Compound & Symmetry & System & Method & Remark & Result & lab value \\
\hline
Cd2FeHgTe4 & Pmm2 & +0.75% [010] uniaxial strain & DFT-r2SCAN & - & V/N 33.5 Å^3/atom & - \\
TiCrP & P-62m & (0001)-plane biaxial strain: +1.6% & DFT-PBEsol & - & density of states N(E) averaged over approximately E_F ± 0.2 eV 0.520 states/eV per atom; strain energy E_s 8.198 meV atom⁻¹; mean in-plane stress (negative in compression) 6.630 GPa & - \\
Mg4ZnCdSe6 & C2 & - & DFT-PBEsol & - & m_h* (harmonic average over directions) 0.406 m_0; median energy of optical excitations 4.763 eV & - \\
La2RhPt3Pb4 & P-4m2 & - & DFT-r2SCAN & doubtful & density of states N(E) averaged over approximately E_F ± 0.2 eV 0.621 states/eV per atom & - \\
Pb3SnSe3Te & Amm2 & -2% biaxial strain in the (001) plane & DFT-HSE06 & - & computed electronic band gap 0.00 eV & - \\
PbCd2ZnSe4 & Cm & (010) in-plane biaxial strain of +1.6%, no out-of-plane cell relaxation & DFT-r2SCAN & - & strain energy E_s 4.049 meV atom⁻¹; mean in-plane stress (negative in compression) 1.504 GPa & - \\
Mn3FeCo4 & Pmmm & - & DFT-PBEsol & - & E_form 0.01 eV per atom & - \\
TaNbN2 & Pc & - & DFT-PBEsol & doubtful & electron effective mass m* 0.50 m_0 & - \\
cotunnite HfO2 & Pnma & +2% [010] uniaxial strain & DSH & - & computed direct band gap 5.770 eV; median energy of optical excitations 11.16 eV & unstrained HfO2 (monoclinic, P21/c): smallest direct gap = 5.61 eV (powder, 300 K, diffuse reflectance) \\
CsHg2AlTe4 & I222 & - & TM & - & electron effective mass m* 0.23 m_0 & - \\
MgSc3O & Pm-3m & - & optB86b-vdW & doubtful: it includes the strain energy of another functional's geometry & E_form -1.34 eV per atom & - \\
Ti4CoPt & P4/mmm & - & PBEsol+DMFT & - & computed electronic band gap 0.00 eV & - \\
1T-NbSe2 & - & - & r2SCAN+rVV10 & - & V/N 22.0 Å^3/atom & NbSe2 (P-6m2): volume = 21.56 Å³/atom (diffraction) \\
B7NP6 & I-4m2 & (001)-plane biaxial strain: -1.5% & DFT-r2SCAN & - & m_h* (harmonic average over directions) 0.295 m_0; strain energy E_s 6.871 meV atom⁻¹; mean in-plane stress (negative in compression) -6.771 GPa & - \\
PbIr2S6 & P-31m & - & SevenNet-l3i5 (machine-learned potential) & - & E_form -0.20 eV per atom & - \\
GaSc2N3 & Amm2 & at the lattice parameters of GaAl2N3 & DFT-r2SCAN & - & m_h* (harmonic average over directions) 0.433 m_0 & - \\
BaSr2Sc4O9 & R-3m & - & MACE-MPA-0 (machine-learned potential) & - & V/N 14.4 Å^3/atom & - \\
C20H10N2 & P-1 & pressure: 3 GPa & PET-OMAD-S+D3(BJ) (machine-learned potential) & without LO-TO splitting & highest optical phonon frequency at Γ 3142 cm^-1 & - \\
ZrNbC & P-3m1 & at 5 GPa & r2SCAN+rVV10 & - & density of states N(E) averaged over approximately E_F ± 0.4 eV 0.640 states/eV per atom & - \\
K2LiGaF6 & Fm-3m & - & DFT-HSE06 & - & computed electronic band gap 8.83 eV & - \\
W2Ir3Ru3 & P-3m1 & at the lattice parameters of Nb2Ir3Ru3 & DFT-PBEsol & - & bulk modulus 321 GPa & - \\
HgSe & P3_221 & +2.4% [1-100] uniaxial strain & DFT-PBEsol & - & strain energy E_s 1.285 meV atom⁻¹; uniaxial stress σ (positive in tension) 0.684 GPa & - \\
Nb4GaC2P & P-6m2 & - & MACE-MPA-0 (machine-learned potential) & - & elastic tensor component C44 134.8 GPa; Poisson's ratio ν_H in the Hill approximation 0.276; polycrystalline longitudinal sound velocity 6.771 km s⁻¹; polycrystalline transverse sound velocity 3.765 km s⁻¹; θ_D from the mean sound velocity 514.6 K & - \\
In3Al3PSb5 & Pmm2 & - & LDA (VWN) & - & density of states N(E) averaged over approximately E_F ± 0.4 eV 0.403 states/eV per atom & - \\